Q: What does r²SCAN give for cubic YRh2 [Fd-3m]?
A: The formation energy is -0.78 eV per atom.
Measurements on it find a formation enthalpy of -196.2 kJ/mol (powder, direct synthesis calorimetry at 1473 K).

Task: estimate the r²SCAN result for hexagonal Sr2Tl3In3 [P-6m2].
Answer: net magnetic moment 0.00 μB per atom

Q: What does HSE06 give for orthorhombic Cu3TaTe2S2 [Cmm2]?
A: The calculated least direct gap is 2.46 eV.

Task: estimate the r²SCAN result for tetragonal YBiV2O8 [I-4].
Answer: density 5.96 g/cm³, energy above competing phases 15 meV/atom and cohesive energy 5.90 eV/atom

Task: estimate the r²SCAN result for trigonal TiNb10Cu [P3m1].
Answer: density 8.28 g/cm³, energy above competing phases 68 meV/atom, cohesive energy 6.01 eV/atom and states at Fermi level 1.23 per eV per atom

Task: estimate the phonons alone in PBEsol, at 300 K result for trigonal ScMg2NbC [P3m1].
Answer: mean free path of electrons at 300 K 10.8 nm

Task: estimate the r²SCAN result for tetragonal LaAgTa2O7 [I-4m2].
Answer: largest coupling of a longitudinal thickness vibration 0.5 %, largest longitudinal piezoelectric stress coefficient 0.47 C/m² and hydrostatic piezoelectric coefficient 0.0 pC/N

Task: estimate the DD-r2SCANH with spin-orbit coupling result for rhombohedral In3AsSe3 [R3m].
Answer: calculated band gap 1.55 eV

Task: estimate the r2SCAN+rVV10 result for 1T-Lu2CCl2.
Answer: density-of-states mass of the electrons 1.44 mₑ, electron mass in the lightest direction 0.33 mₑ, electron mass in the heaviest direction 1.99 mₑ, electrons' distance to the next band at their edge 3.77 eV, density-of-states mass of the holes 4.92 mₑ and hole mass in the lightest direction 1.67 mₑ

Task: estimate the HSE06 result for orthorhombic V2O5 [Cmm2].
Answer: calculated least direct gap 3.41 eV
In experiments on V2O5 (Pmmn), the smallest direct gap is 2.3 eV (powder, diffuse reflectance).

Task: estimate the r²SCAN result for orthorhombic HfZrNi [Fmmm].
Answer: net magnetic moment 0.00 μB per atom

Task: estimate the r2SCAN+rVV10 result for rhombohedral NaRhTe2 [R-3m].
Answer: formation energy -0.65 eV per atom